First-principles data

TlRbK2Cl4 [P2/m] by DFT-HSE06 → strong-absorption onset (α = 10 μm⁻¹) 5.551 eV, R(589 nm) 6.099 %, refractive index n (λ = 589 nm) 1.656, k (589 nm) 0.000, refractive index n (λ = 193 nm) 2.078, k (193 nm) 0.517
SbGaO3 [Pnma] by DFT-HSE06 → strong-absorption onset (α = 10 μm⁻¹) 3.787 eV, R(589 nm) 17.90 %, refractive index n (λ = 589 nm) 2.467, k (589 nm) 0.000, refractive index n (λ = 193 nm) 2.941, k (193 nm) 1.327
ordered MgTiIrIn0.5Al0.5 [P-4m2], biaxial ε∥ = -1%, (001) plane by DFT-HSE06 → strong-absorption onset (α = 10 μm⁻¹) 1.926 eV, R(589 nm) 49.48 %, refractive index n (λ = 589 nm) 5.535, k (589 nm) 1.059, refractive index n (λ = 193 nm) 2.048, k (193 nm) 2.653
barium hexafluorozirconate [Fm-3m], biaxial ε∥ = -2.25%, (110) plane by DFT-HSE06 → strong-absorption onset (α = 10 μm⁻¹) 9.732 eV, R(589 nm) 2.149 %, refractive index n (λ = 589 nm) 1.343, k (589 nm) 0.000, refractive index n (λ = 193 nm) 1.416, k (193 nm) 0.000
SbF3 [P63/mmc] by DFT-PBEsol → strong-absorption onset (α = 10 μm⁻¹) 4.255 eV, R(589 nm) 14.87 %, refractive index n (λ = 589 nm) 2.255, k (589 nm) 0.000, k (193 nm) 2.114 [observed: SbF3 (Ama2): refractive index = 1.587 (powder, at 589 nm, least principal value, grain immersion in white light)]
lithium permanganate [Cmcm] by r²SCANh → strong-absorption onset (α = 10 μm⁻¹) 2.806 eV, R(589 nm) 20.23 %, refractive index n (λ = 589 nm) 2.635, k (589 nm) 0.000, refractive index n (λ = 193 nm) 1.913, k (193 nm) 1.185
BNH5I [Cmc2_1] by r²SCAN+D3(BJ) → strong-absorption onset (α = 10 μm⁻¹) 5.408 eV, R(589 nm) 8.762 %, refractive index n (λ = 589 nm) 1.841, k (589 nm) 0.000, refractive index n (λ = 193 nm) 2.567, k (193 nm) 0.381
GaNbF8 [Amm2], in the InNbF8 lattice by HSE06+D3 → strong-absorption onset (α = 10 μm⁻¹) 7.060 eV, R(589 nm) 4.487 %, refractive index n (λ = 589 nm) 1.538, k (589 nm) 0.000, refractive index n (λ = 193 nm) 1.748, k (193 nm) 0.093
Mg2PbZnTe4 [Pm], +0.5% uniaxial strain along [100] by DFT-PBEsol → strong-absorption onset (α = 10 μm⁻¹) 1.876 eV, R(589 nm) 37.95 %, refractive index n (λ = 589 nm) 4.010, k (589 nm) 0.866, refractive index n (λ = 193 nm) 1.148, k (193 nm) 2.169
ordered AgCNTe0.75S0.25 [Pm], biaxial ε∥ = +4.5%, (001) plane by Hartree-Fock → strong-absorption onset (α = 10 μm⁻¹) 8.928 eV, R(589 nm) 6.028 %, refractive index n (λ = 589 nm) 1.651, refractive index n (λ = 193 nm) 1.810, k (193 nm) 0.000
BaZrGeO5 [C2/c] by DFT-HSE06 → strong-absorption onset (α = 10 μm⁻¹) 6.371 eV, R(589 nm) 9.255 %, refractive index n (λ = 589 nm) 1.875, k (589 nm) 0.000, refractive index n (λ = 193 nm) 2.573, k (193 nm) 0.174
PoBiBr [P3m1], under uniaxial strain of +1% in the [11-20] direction by r²SCAN+D3(BJ) → strong-absorption onset (α = 10 μm⁻¹) 1.879 eV, R(589 nm) 41.80 %, refractive index n (λ = 589 nm) 4.515, k (589 nm) 0.782, refractive index n (λ = 193 nm) 0.664, k (193 nm) 1.248
SrCaSn2O6 [P4/mmm] by DD-PBE0 → strong-absorption onset (α = 10 μm⁻¹) 5.881 eV, R(589 nm) 8.824 %, refractive index n (λ = 589 nm) 1.845, k (589 nm) 0.000, refractive index n (λ = 193 nm) 2.120, k (193 nm) 0.186
wolframite indium tantalate, biaxial ε∥ = +1%, (010) plane by DFT-PBEsol → strong-absorption onset (α = 10 μm⁻¹) 4.018 eV, R(589 nm) 16.61 %, refractive index n (λ = 589 nm) 2.376, k (589 nm) 0.000, refractive index n (λ = 193 nm) 1.857, k (193 nm) 1.549
perovskite cadmium titanate [Pnma], under uniaxial strain of -1.6% in the [001] direction by EV93 → strong-absorption onset (α = 10 μm⁻¹) 2.759 eV, R(589 nm) 23.84 %, refractive index n (λ = 589 nm) 2.908, k (589 nm) 0.000, refractive index n (λ = 193 nm) 1.889, k (193 nm) 1.362
Na4Y2ScInS8 [C2/m], +2% biaxial strain in the (100) plane by Hartree-Fock → strong-absorption onset (α = 10 μm⁻¹) 9.645 eV, R(589 nm) 8.083 %, refractive index n (λ = 589 nm) 1.794, k (589 nm) 0.000, refractive index n (λ = 193 nm) 1.958, k (193 nm) 0.000